(11-21) intermetallic CaCu$_3$Ga$_2$ surface [P6/mmm]
functional: r²SCAN
work function: 3.78 eV

pyrite-type MgSe$_2$ [Pa-3]
functional: HSE
computed band gap: 2.64 eV

scandium hafnium oxide Sc$_2$HfO$_5$ [Cmcm], gap: G0W0, wavelength: 355, thickness: 500
functional: r2SCAN with independent particles and G0W0's gap
spread of the onset of absorption between polarisations: 0.19 eV
absorption coefficient at 355 nm: 0.00 per μm
limiting solar efficiency of a film 500 nm thick: 0.0 %
electronic permittivity by independent particles: 3.46
Abbe number: 54.0

yttrium silver telluride Y$_2$AgTe [Cmcm]
functional: Boltzmann equation in r2SCAN
remark: without scattering by electrons; metallic, and in good metals electrons carry most of the heat; the lattice part leaves out scattering by electrons, so may be too high
ratio of the best direction's lattice thermal conductivity to the worst's at 300 K by the Boltzmann equation in r2SCAN: 3.06
lattice thermal conductivity in its worst direction at 300 K by the Boltzmann equation in r2SCAN: 1.67 W/(m K)
mean lattice thermal conductivity in r2SCAN at 300 K: 3.7 W/(m K)

(11-1) AuGaTeS surface [Cc]
functional: r2SCAN+rVV10
surface energy: 0.59 J/m2

zircon-type scandium orthovanadate
functional: HSE
highest vibration at Γ, without the longitudinal shift, in HSE06: 963 cm⁻¹
strength of the strongest infrared line in HSE06: 3375 km/mol per formula unit
strength per volume of all the infrared lines in HSE06: 106.80 km/mol per Å³
share of the strongest infrared line in the strength of all, in HSE06: 45 %
frequency of the strongest infrared line in HSE06: 795 cm⁻¹
experiment: highest zone-centre phonon = 914.2 cm⁻¹ (powder, Raman)

cation-ordered wurtzite Zn$_3$WN$_4$
functional: G0W0@r2SCAN, with spin-orbit coupling where it matters, at 300 K
density-of-states mass of the holes by G0W0: 1.32 mₑ

YAsTe [Pnma]
functional: r2SCAN+rVV10
volume: 25.2 Å³/atom

Fe2Ge2Nd [I4/mmm], j: 0.4, double counting: fixed, bands: r2scan, kelvin: 600
functional: r2SCAN+DMFT at 600 K with J = 0.4 eV and a fixed double counting
resistivity's change with a tenth of the assumed scattering rate: 54 %

intermetallic Sr$_3$Sn$_5$ [Cmcm]
functional: isotropic Eliashberg theory in r2SCAN
superconducting temperature by isotropic Eliashberg theory in r2SCAN: 1.0 K

V7Co6 [R-3m]
functional: r²SCAN
volume: 11.7 Å³/atom

silver zinc gallium selenide AgZnGaSe$_3$ [Cm]
functional: strained cells' stresses (r2SCAN+rVV10)
longitudinal modulus, as AMSET was given it: 91 GPa

BeCdGe$_2$P$_4$ [I-4]
functional: r²SCAN
computed least direct gap: 1.53 eV

ZnAlSbS [R3m]
functional: r2SCAN+rVV10
lattice thermal conductivity in its best direction at 300 K by the Boltzmann equation in r2SCAN: 7.05 W/(m K)

hafnium titanium nitride Hf$_4$TiN$_4$ [I4/m]
functional: r²SCAN
formation energy: -1.74 eV/atom

Ba$_9$Nb$_2$O(CN$_2$)N$_8$ [P-1]
functional: r²SCAN
formation energy: -1.24 eV/atom

Zr2CO [C2/c], (001) surface
functional: r²SCAN
surface energy: 1.68 J/m2

Bi2MnScO6 [C2/c]
functional: Boltzmann equation in r2SCAN+U
share of the lattice thermal conductivity that is tunnelling between modes at 300 K by the Boltzmann equation in r2SCAN+U: 21.29 %
mean width of the phonons, as a share of their frequency, at 300 K by the Boltzmann equation in r2SCAN+U: 3.24 %

Ba$_3$Ta$_6$Si$_4$O$_{26}$ [P-62m]
functional: HSE
computed least direct gap: 4.64 eV
computed band gap with spin-orbit coupling: 4.62 eV
density: 6.15 g/cm³
energy above competing phases: -24 meV/atom

iron silicide Fe$_7$Si [Fm-3m]
functional: r2SCAN+DMFT at 600 K with a fixed double counting, paramagnetic, with an assumed rate for phonons
paramagnet's resistivity at 600 K by DMFT: 52 μΩ cm

CdI2-type iridium ditelluride
functional: G0W0@r2SCAN
lifetime of electrons at 2 eV by G0W0: 13.6 fs
inelastic mean free path of electrons at 2 eV by G0W0: 7.6 nm
inelastic mean free path of electrons at 5 eV by G0W0: 2.2 nm
lifetime of holes at 2 eV by G0W0: 3.6 fs
inelastic mean free path of holes at 2 eV by G0W0: 1.1 nm

cadmium(II) selenide [P3$_2$21]
functional: r2SCAN's bands fitted to HSE06's (with spin-orbit coupling)
band gap of the bands used, in HSE06 with spin-orbit coupling, negative for an overlap: 1.28 eV

mercury zinc telluride Hg$_3$ZnTe$_4$ [I-42m], (101) slab
functional: r2SCAN+rVV10
surface energy: 0.36 J/m2

AgZn2GaS4 [I-42m]
functional: r²SCAN
lattice thermal conductivity along a at 300 K by the Boltzmann equation in r2SCAN: 5.08 W/(m K)
lattice thermal conductivity along b at 300 K by the Boltzmann equation in r2SCAN: 5.08 W/(m K)
lattice thermal conductivity along c at 300 K by the Boltzmann equation in r2SCAN: 4.34 W/(m K)
free path beyond which half of the heat is carried at 300 K by the Boltzmann equation in r2SCAN: 99.7 nm
mean lattice thermal conductivity with one isotope of each element at 300 K by the Boltzmann equation in r2SCAN: 4.90 W/(m K)
share of the heat-carrying phonons' scattering that is by four-phonon collisions at 300 K by the Boltzmann equation in r2SCAN: 24.0 %